DFT results

According to r2SCAN+rVV10, orthorhombic Na2PdSe2 in Immm, no. 71 has a net spin moment of 0.00 Bohr magnetons per atom.
According to r2SCAN+U, monoclinic Mg3NiO4 in P2/c, no. 13 has a net spin moment of 0.00 Bohr magnetons per atom.
Experiment gives K0.5Rb0.5Cl (alloy, rock salt, Fm-3m) a density of 2.434 g/cm³ (300 K, X-ray density). According to r2SCAN+rVV10, rhombohedral RbKCl2 in R-3m, no. 166 has a mass density of 2.49 g/cc, a formation energy with respect to competing phases of 5 meV atom⁻¹ and an E_coh of 3.37 eV per atom.
At the r²SCAN level, orthorhombic NiAlS2 in Cmmm, no. 65 shows a mean atomic volume of 18.6 A^3/atom.
At the r²SCAN level, tetragonal HfIrPd2 (1 0 1) in P4/mmm, no. 123 shows a surface energy of 2.33 J m⁻².
At the PBE level, trigonal CaMn2As2 in P-3m1, no. 164 shows a mass density of 4.79 g/cc, an E_coh of 3.70 eV per atom and an electronic density of states at the Fermi level N(EF) of 0.23 per eV per atom.
At the r2SCAN+rVV10 level, monoclinic Cs2TlBiCl6 in P2_1/c, no. 14 shows a heat of formation of -1.73 eV per atom.
At the r²SCAN level, orthorhombic Sc2TiVC4 in Pmmn, no. 59 shows a net spin moment of 0.00 Bohr magnetons per atom.
According to PBE, trigonal K2Sc2SnS6 in P-31m, no. 162 has a mean atomic volume of 25.7 A^3/atom.
According to r2SCAN+rVV10, cubic Ba2AuAs in Fm-3m, no. 225 has a heat of formation of -1.14 eV per atom.
At the PBE level, orthorhombic Ge2ON2 in Cmc2_1, no. 36 shows a heat of formation of -0.50 eV per atom.
According to PBE+D3, monoclinic antimony(V) chloride in C2/m, no. 12 has a heat of formation of -0.78 eV per atom.
According to HSE06, hexagonal NaCaRe3O12 in P6_3/m, no. 176 has a heat of formation of -1.93 eV per atom.
Experiment gives ZrO2 (monoclinic, P21/c) a shear modulus of 97 GPa (polycrystal, extrapolated to zero porosity). Experiment gives ZrO2 (phase not stated) a Young's modulus of 200 GPa. According to PBE, cotunnite-type ZrO2 in Pnma has a modulus of elasticity in shear of 84 GPa and a Young's modulus of elasticity of 221 GPa.
According to r²SCAN, CdAu2O2 in C2/c has a calculated bandgap energy of 0.00 eV.
At the r²SCAN level, monoclinic RbNaAl2H4 in P2_1/m, no. 11 shows a heat of formation of -0.18 eV per atom.
As measured, TiO2 (phase not stated) has a formation enthalpy of -944.7 kJ/mol (298 K). According to r2SCAN+U, cubic titanium(IV) oxide in Fd-3m, no. 227 (spin-paired calculation) has a heat of formation of -3.10 eV per atom.
Experiment gives Fe(IO3)3 (phase not stated) a density of 4.8 g/cm³ (293 K). At the r2SCAN+rVV10 level, Fe(IO3)3 in R-3 shows a mass density of 5.32 g/cc and an E_coh of 3.29 eV per atom.
Experiment gives K2SO4 (Pnma) a formation enthalpy of -1438 kJ/mol, or -2.129 eV per atom. According to r²SCAN, K2SO4 in Fd-3m has a heat of formation of -1.88 eV per atom.
Measurements on KI (Fm-3m) find a volume of 44.09 Å³/atom (diffraction). At the r²SCAN level, hexagonal potassium iodide in P-6m2, no. 187 shows a mean atomic volume of 45.0 A^3/atom.
According to HSEsol, orthorhombic AgZn2GaS4 in Pmn2_1, no. 31 has a net spin moment of 0.00 Bohr magnetons per atom.
At the r2SCAN+rVV10 level, triclinic NdMnB2O8 in P-1, no. 2 shows a modulus of elasticity in shear of 23 GPa and a Young's modulus of elasticity of 57 GPa.
According to r²SCAN, tetragonal LiEu2MgH6 in P4/mmm, no. 123 has a net spin moment of 1.49 Bohr magnetons per atom.
According to r²SCAN, tetragonal CoNiAl2 in P4/mmm, no. 123 has a modulus of elasticity in shear of 110 GPa and a Young's modulus of elasticity of 274 GPa.
At the r²SCAN level, orthorhombic MoRuSi in Pnma, no. 62 shows a mass density of 8.94 g/cc, an E_coh of 5.93 eV per atom and an electronic density of states at the Fermi level N(EF) of 0.50 per eV per atom.
According to r2SCAN+rVV10, orthorhombic LaPtAu in Imm2, no. 44 has a net spin moment of 0.00 Bohr magnetons per atom.
According to r2SCAN+rVV10, tetragonal RbIn2Br6 in P-4, no. 81 has a net spin moment of 0.00 Bohr magnetons per atom.
According to r²SCAN, orthorhombic BaGd2O4 in Cmcm, no. 63 has a calculated bandgap energy of 3.23 eV.
According to r2SCAN+D4, SbSCl7 in P-1 has a net spin moment of 0.00 Bohr magnetons per atom.
At the r2SCAN+rVV10 level, monoclinic CoPt3Sn2Se12 in P2/m, no. 10 shows a net spin moment of 0.00 Bohr magnetons per atom.
According to PBE, rhombohedral Li8Al4As in R-3m, no. 166 has a mean atomic volume of 15.7 A^3/atom.
According to r2SCAN+rVV10, orthorhombic YbLu2Te4 in Cmmm, no. 65 has a mean atomic volume of 31.1 A^3/atom.